Calculations on hexagonal scandium indium sulfide (ScInS2) (No. 194) (+1% biaxial strain in (10-10), no Poisson relaxation) with MGGAC yield a mean electron mass of 0.44 electron masses. With PBEsol+DMFT, we obtain for tetragonal strontium manganese zinc arsenide (SrMnZnAs) (No. 129) a largest lasting moment of a d shell in the paramagnet of 2.477 μB and a largest instantaneous moment of a d shell of 2.953 μB. With HSE06, we obtain for orthorhombic V6Cr5Tl intermetallic (No. 71) (remark: doubtful: it includes the strain energy of another functional's geometry) an energy of formation of 0.4 eV per atom. Calculations on o-MAX TiMo2AlC2 with MS1 yield a volume of 12 Å³ per atom. Experiment gives CdS (phase not stated) a hole mass of 0.8 m_e (weighted average). Calculations on rhombohedral cadmium sulfide (CdS) (No. 160) with GGA-PBEsol yield a hole mass (harmonic mean over directions) of 0.319 m_e. With HSE06, we obtain for TiPt2Al (P4/mmm) (remark: without LO-TO splitting) a top optical phonon of 364 cm⁻¹. Calculations on CaSc2FeO6 (R-3) with r²SCAN yield a volume of 12 Å³ per atom. Calculations on monoclinic Co2PtNi8 intermetallic (No. 12) with r²SCAN yield a net moment of 0.9 μB per atom. With CHGNet 0.3.0 (machine-learned potential), we obtain for orthorhombic ordered MgTe0.2Se0.8 (No. 71) (+2% (100) biaxial strain) an energy relative to the unstrained cell of 4.794 meV/atom and a mean in-plane stress, positive in tension of 1.726 GPa. In experiments on LaAlO3 (perovskite), the band gap is 5.6 eV (d-state bandgap). Calculations on cubic perovskite LaAlO3 with revM06 yield a computed band gap of 6.8 eV. Calculations on C6H4BBrO2 (C2/c) (-0.75% biaxial strain in the (001) plane) with TASK yield a mean electron mass of 2.47 electron masses. With HSE06, we obtain for MgCd6S7 (R3m) a computed band gap of 2.3 eV. Calculations on Zn3SSe2 (P3m1) with TM (remark: doubtful: it includes the strain energy of another functional's geometry) yield an energy of formation of -0.7 eV per atom. With OFR2, we obtain for V8CrFe3 (C2/m) a density of states within about 0.4 eV of the Fermi level of 0.956 states/eV per atom, a spin polarisation near the Fermi level of 19.83 % and a largest spin moment on one atom of 1.340 μB. Experiment gives TiO2 (P42/mnm) a volume of 10.41 Å³/atom (diffraction). Calculations on rutile TiO2 (P42/mnm) with GFN1-xTB (tight binding) yield a volume of 9 Å³ per atom. With r²SCAN+rVV10, we obtain for tetragonal NiGeS2 (No. 129) a density of states within about 0.2 eV of the Fermi level of 0.172 states/eV per atom.